Crystal	Space group	Case	Functional	Remark	Volume [Å³/atom]	expt.
HfZrS4	P-1	C2/m order with 33% unlike pairs	rev-vdW-DF2	doubtful: it relaxed to a cell whose proportions differ from the given one's by over 8%	22.2	-
wurtzite LiBr	-	-	PBEsol	-	24.5	LiBr (Fm-3m): volume = 20.81 Å³/atom (diffraction)
CuAl2-type CrSb$_2$	-	non-spin-polarized	PBEsol	-	18.7	CrSb2 (Pnnm): volume = 22.59 Å³/atom (diffraction)
hcp Ag	P6$_3$/mmc	(0001) plane strained biaxially by -3%	SCC-DFTB (tight binding)	-	18.8	unstrained Ag (P63/mmc): volume = 17.81 Å³/atom (diffraction)
O2 Pb1 Sn1 Te1	I4mm	-	PBE+D3(BJ)	-	19.9	-
Si5 Sn1	P3m1	-	LDA	-	21.8	-
Cu5 Ni1	C2/m	(001) plane strained biaxially by -2.25%	PBEsol	-	10.8	-
Al1 I6 Ti1	R3	-	rVV10	-	35.8	-
S4 Sn1 Ti1	P3m1	-	MACE-MPA-0+D3(BJ) (machine-learned potential)	-	20.6	-
VWO5	I4mm	-	PBE	-	16.9	-
Ag3 As1	Pmm2	(001) plane strained biaxially by -2%	PET-MAD-S 1.6 (machine-learned potential)	-	17.5	-
fcc Fe	Fm-3m	-	r²SCAN	doubtful	12.1	volume = 11.89 Å³/atom (diffraction)
cinnabar-type CdTe	-	-	LDA	-	28.0	CdTe (F-43m): volume = 34.01 Å³/atom (diffraction)
ordered Si$_{0.25}$Ge$_{0.75}$O$_2$	P3m1	-	SevenNet-l3i5 (machine-learned potential)	-	20.2	-
SiS2	P42/nmc	-	PBE+D3(BJ)	-	20.5	SiS2 (I-42d): volume = 21.34 Å³/atom (diffraction)
Ge1 Li2 O3	Cmc2$_1$	(010) plane strained biaxially by +1%	PBE	-	11.2	unstrained Ge1 Li2 O3 (Cmc21): volume = 10.66 Å³/atom (diffraction)
ordered InGa$_{0.5}$Al$_{0.5}$O$_3$	P-6m2	(0001) plane strained biaxially by -0.75%	PBEsol	-	11.1	-
Ge2 Nb1	I4/mmm	-	LDA	-	15.7	-
CuAl2-type Zr$_2$Rh	-	(001) plane strained biaxially by -2.25%	PBEsol	-	18.8	-
Co6 Ga2 Mn3 Sn1	P-3m1	-	PBEsol	-	11.7	-
ordered Mg$_{0.5}$Zn$_{0.5}$O	R3m	uniaxial strain ∥ [11-20]: +2.4%	PBE	-	12.4	-
N2 Sn1 Zn1	R3m	-	SevenNet-l3i5 (machine-learned potential)	-	14.1	-
Cu2 Se1	Pn-3m	-	PET-OMAD-S (machine-learned potential)	-	22.6	Cu2 Se1 (F-43m): volume = 16.60 Å³/atom (diffraction)
Ge1 O8 Ti1 Zr2	Cm	pressure: 5 GPa	PET-MAD-S 1.6 (machine-learned potential)	-	12.8	-
N4 Si1 Zr2	R3m	-	PBEsol	-	11.6	-
ordered PbHf$_{0.5}$Ti$_{0.5}$O$_3$	Pmm2	(100) plane strained biaxially by -1.2%	PET-MAD-S 1.6 (machine-learned potential)	-	13.5	-
Ge1 Si13	R3m	(0001) plane strained biaxially by -1%	Tersoff (force field)	-	19.9	-
double perovskite Ba$_2$LiReO$_6$	-	-	SevenNet-0 (machine-learned potential)	-	13.9	-
GaAlN2	P3m1	P3m1 order with 50% unlike pairs	PET-OMAD-S+D3(BJ) (machine-learned potential)	-	10.7	-
Ta3Ge5	P4/mmm	-	r²SCAN	-	16.8	-
Ga1 In1 O3	Pm-3m	-	PBE	-	11.4	Ga1 In1 O3 (P63/mmc): volume = 11.42 Å³/atom (diffraction)
Bi2 Ge1 Te4	R-3m	(0001) plane strained biaxially by -1%	LDA	-	30.7	unstrained Bi2 Ge1 Te4 (R-3m): volume = 29.61 Å³/atom (diffraction)